Computed values

[GW (G0W0 from PBEsol)] 3R-molybdenum(IV) sulfide (R3m, no. 160), under biaxial strain of +1% in the (0001) plane, other dimensions fixed: calculated band gap = 1.1 eV
[DFT-r2SCAN] Na5LiS6 (Amm2, no. 38), +2.4% biaxial strain parallel to (010): calculated band gap = 1.0 eV
[DFT-HSE06] ordered Hg0.5Zn0.5Br2, 2D form: calculated band gap = 3.2 eV
[HSE06@PBE] Al3B3N5As (Cm, no. 8): calculated band gap = 1.9 eV
[PBE+D3(BJ)] NbMoSSe3 (P3m1, no. 156), ε_[1-100] = +1%, uniaxial: calculated band gap = 0.0 eV
[HSE06@PBE] 4H-carborundum, under biaxial strain of -4.5% in the (0001) plane, other dimensions fixed: calculated band gap = 2.8 eV [experiment: unstrained SiC (4H, P63mc): band gap = 3.2 eV (indirect)]
[PBE0] ordered Ge0.2Si0.8C (I-4m2, no. 119), in the unit cell of SnSi4C5: calculated band gap = 2.9 eV
[HSE06@PBE] orthorhombic lithium indium disulfide, shear strain of +2.25% between the [100] and [010] directions: calculated band gap = 3.1 eV [experiment: unstrained LiInS2 (orthorhombic wurtzite-type (beta-NaFeO2 type), Pna21): band gap = 3.57 eV (single crystal, 300 K, optical absorption edge)]
[WC] ordered Sc0.5In0.5N (P4/mmm, no. 123): calculated band gap = 0.5 eV
[DFT (LDA)] Na3TiF8 (Cmcm), on the lattice of Na3ZrF8: calculated band gap = 0.0 eV
[DFT-PBEsol] ScAl3O6 (R-3, no. 148): calculated band gap = 5.0 eV
[DFT (LDA)] BiOI (bismuthyl iodide), 2D form, uniaxially strained by +3% along a shortest lattice vector: calculated band gap = 1.3 eV
[DFT-PBEsol] MnPtGeSi (P21, no. 4): calculated band gap = 0.0 eV
[GW (G0W0 from PBE)] BaPbTi2O6 (Amm2, no. 38): calculated band gap = 3.6 eV
[DFT-r2SCAN] Sn4SSe3 (Pm): calculated band gap = 0.9 eV [experiment: Sn4SSe3 (alloy, Pnma): band gap = 0.99 eV (77 K)]
[DFT (LDA)] CsAu (caesium auride) (Pm-3m, no. 221), ε_[111] = -1.5%, uniaxial: calculated band gap = 0.6 eV [experiment: unstrained CsAu (Pm-3m): optical gap = 2.5 eV (strong excitonic absorption threshold, weaker absorption at lower energies, optical absorption)]